First-principles data

Within PBEsol, BeCdSe2 (Cm, monoclinic) (-2.25% biaxial strain parallel to (010), zero out-of-plane strain) (remark: doubtful: two programs disagree under PBEsol) is found to have an energy relative to the unstrained cell of 11.22 meV/atom.
Ag10InSn (C2/m, monoclinic) (biaxially strained by -3% in the (001) plane) was studied in HSE06, where its volume equals 18 Å³ per atom.
Within SevenNet-l3i5 (machine-learned potential), RhPt2Ga2 (P-3m1, trigonal) is found to have an elastic constant C11 of 215.9 GPa, an elastic constant C12 of 156.5 GPa, an elastic constant C13 of 137.4 GPa, an elastic constant C33 of 226.4 GPa and an elastic constant C44 of 7.62 GPa.
Within PBEsol, Co2FeGa (P4/mmm, tetragonal) is found to have a net moment of 1.2 μB per atom. In experiments on Co2FeGa (Fm-3m), the saturation moment per atom is 1.3 μB (low temperature compared to Tc, SQUID magnetometry).
Within rVV10, ZrTaSe2Te2 (P3m1, trigonal) (remark: without LO-TO splitting) is found to have a top optical phonon of 247 cm⁻¹.
Within r2SCAN, ZrAuGe (P-6m2, hexagonal) is found to have a density of states within about 0.4 eV of the Fermi level of 0.452 states/eV per atom and a highest zone-centre vibration of the computed cell of 211.1 cm⁻¹.
HfZrMn4 (F-43m, cubic) (uniaxially strained by +1% along [110]) was studied in r2SCAN, where its density of states within about 0.2 eV of the Fermi level equals 0.785 states/eV per atom, its spin polarisation near the Fermi level equals 40.85 % and its largest spin moment on one atom equals 2.362 μB.
Within PBEsol+SOC, W2CrSi2C5 (P3m1, trigonal) is found to have a density of states within about 0.2 eV of the Fermi level of 0.424 states/eV per atom, a largest spin moment on one atom of 1.391 μB and a largest orbital moment on one atom, in size of 0.043 μB.
Pd2AgZn (Fm-3m, cubic) (at 16 GPa) was studied in optB88-vdW, where its density of states within about 0.2 eV of the Fermi level equals 0.182 states/eV per atom and its mean Fermi velocity equals 9.674 10⁵ m/s.
Sb2S3 (Fdd2, orthorhombic) was studied in PBEsol, where its volume equals 26 Å³ per atom. Experiment gives Sb2S3 (Pnma) a volume of 24.22 Å³/atom (128 K, diffraction).
B2 VRu (Pm-3m, cubic) (biaxially strained by +2% in the (110) plane) was studied in PBEsol, where its calculated band gap equals 0.0 eV. In the lab, unstrained VRu (CsCl type, Pm-3m) shows a band gap of 0 eV (a metal, no gap).
Within HSE06, wolframite-type MgWO4 (P2/c) is found to have a lattice constant a of 4.691 Å, a lattice constant b of 5.685 Å, a lattice constant c of 4.918 Å, a density of 6.892 g/cm³, a mean distance to the nearest neighbour of 1.865 Å and a β of the conventional cell of 90.67 °. In experiments on it, a = 4.686, b = 5.674, c = 4.927 Å (powder XRD, on the paper's own axes) and the density is 6.89 g/cm³.
Within B3LYP, NaLa2RbTe4 (P2/m, monoclinic) is found to have a volume of 41 Å³ per atom.
Within PBEsol, HfNb2C2 (Immm, orthorhombic) (remark: without LO-TO splitting) is found to have a top optical phonon of 643 cm⁻¹.
Within HSE06+BSE, ferroelectric LiTaO3 (biaxially strained by +4.5% in the (0001) plane) is found to have a binding energy of the lowest direct exciton of 0.598 eV, an energy of the lowest bright exciton of 4.693 eV and a refractive index at 589 nm with excitons of 2.302. Experiment gives unstrained LiTaO3 (R3c) a refractive index of 2.18.
CsCl-type KH (biaxially strained by +1.2% in the (001) plane) was studied in LDA, where its static permittivity equals 10.